- PbCdI4 (#156): PET-OMAD-S+D3(BJ) (machine-learned potential) V/N 34.7 A^3/atom
- Li2CrF6 (#136), +1% uniaxial deformation along [001]: vdW-DF-C09 total magnetic moment per atom 0.22 μB per atom
- ScSbSeTe2 (#44): GGA-PBEsol formation enthalpy -0.47 eV/atom
- TiPd4AlI2 (#44): PBE+D3(BJ) unit cell dimension a 3.852 Å, b lattice parameter 4.053 Å, unit-cell parameter c 20.49 Å, density 7.831 g cm⁻³, mean NN distance 2.649 Å, minimum first-shell coordination distance d_min of Pd 2.523 Å
- hexagonal YAlO3 (#194), -1.6% uniaxial deformation along [1-100]: MACE-MPA-0+D3(BJ) (machine-learned potential) strain energy 1.444 meV per atom, axial stress under uniaxial loading (tensile positive) -2.442 GPa
- chalcopyrite CuGaTe2, biaxially strained by +0.8% in the (001) plane: PET-OMAD-S (machine-learned potential) strain energy 0.657 meV per atom, half-trace of the in-plane stress tensor (compression negative) 0.485 GPa
- Ca3ZnO4 (#44): rigid-ion Morse (force field) (remark: doubtful: it relaxed to a cell whose proportions differ from the given one's by over 8%; without LO-TO splitting) highest optical phonon frequency at Γ 601 cm-1
- MgAl2HfO6 (#164): mBJ calculated E_g 3.48 eV
- BN (Fmm2), -1.5% biaxial strain in the (010) plane: LDA (remark: without LO-TO splitting) highest optical phonon frequency at Γ 1481 cm-1; vs expt.: unstrained BN (hexagonal, P63/mmc): highest zone-centre phonon 1370 cm⁻¹ (Lorentz oscillator parameters from literature infrared data)
- vacancy-ordered double perovskite Rb2PdI6, +3% uniaxial deformation along [111]: r²SCAN strain energy 1.968 meV per atom, axial stress under uniaxial loading (tensile positive) 0.504 GPa
- Au2SnBi (#187): MACE-MPA-0 (machine-learned potential) lowest Γ-point phonon frequency excluding acoustic modes (imaginary reported as negative) 50.14 cm-1
- L12 Fe3Pd (Pm-3m), spins ferromagnetic: GGA-PBEsol total magnetic moment per atom 2.07 μB per atom